DFT results

crystal; symmetry; system; functional; remark; result; experimental value
RuLi₄O₄; I4/m; -; DFT (LDA); -; volume 9.9 Å³/atom; -
Al₆Rh₃Ni₂Co; Pm; -; DFT (r2SCAN); -; "density of electronic states g(E) within roughly 0.4 eV on either side of the Fermi level 0.359 states/eV per atom; degree of spin polarisation around EF 9.97 %; max. atomic spin moment ms 1.067 Bohr magnetons"; -
HgB₂GeO₆; R3̄; -; MACE-MPA-0 (machine-learned potential); without LO-TO splitting; highest phonon wavenumber at q = 0 (without LO–TO splitting) 1164 cm-1; -
Zn2Ga2N2SO; Pm; -; hybrid DFT (HSE06); -; electron effective mass m* 0.19 m₀; -
Na2Ba2UO2S4; P-1; -; r²SCAN+D3(BJ); -; reciprocal of the direction-averaged inverse hole effective mass 1.774 m₀; -
GaFeSi; C2/m; -; AM05; -; "density of electronic states g(E) within roughly 0.2 eV on either side of the Fermi level 0.695 states/eV per atom; degree of spin polarisation around EF -22.20 %; max. atomic spin moment ms 0.338 Bohr magnetons"; -
Bi₄InSe₇; P3̄m1; (0001) plane strained biaxially by +1%; r²SCAN+rVV10; -; "energy relative to the unstrained structure 1.020 meV/atom; mean biaxial stress (tension positive) 0.643 GPa"; -
Zn6Hg2S6TeSe; Imm2; +1.6% biaxial strain in the (001) plane; DFT (r2SCAN); -; electron effective mass m* 0.13 m₀; -
HfTa₂Sr₃O₉; P3̄m1; -; hybrid DFT (HSE06); -; computed Eg 0.00 eV; -
CaMg₂BN₃; P6₃/mmc; -; PET-OMAD-S (machine-learned potential); -; volume 14.2 Å³/atom; -
TaNb7; Immm; -; DFT (PBEsol); -; volume 17.5 Å³/atom; -
PdPt₂Ta; Pmmn; -; DFT (r2SCAN); -; ΔHf -0.72 eV atom⁻¹; -
thiourea (CH4N2S); Pnma; -; HSE06+D3; -; "cell length a 7.447 Å; lattice constant b 8.529 Å; lattice parameter c 5.488 Å; crystallographic density Dx 1.450 g/cm^3; mean nearest-neighbour distance 1.139 Å; minimum distance from C to its nearest neighbors 1.328 Å"; a = 7.657, b = 8.588, c = 5.485 Å (diffraction, on the paper's own axes)
In₃BP₄; Imm2; -; TASK; -; computed smallest direct gap 0.463 eV; -
Mg₂Pb₃S₄Se; R3m; -; MACE-MPA-0+D3(BJ) (machine-learned potential); -; ΔHf -0.93 eV atom⁻¹; -
Zn₂HgBe₂Te₅; I4̄m2; -; DFT (PBEsol); -; bulk modulus 52 GPa; -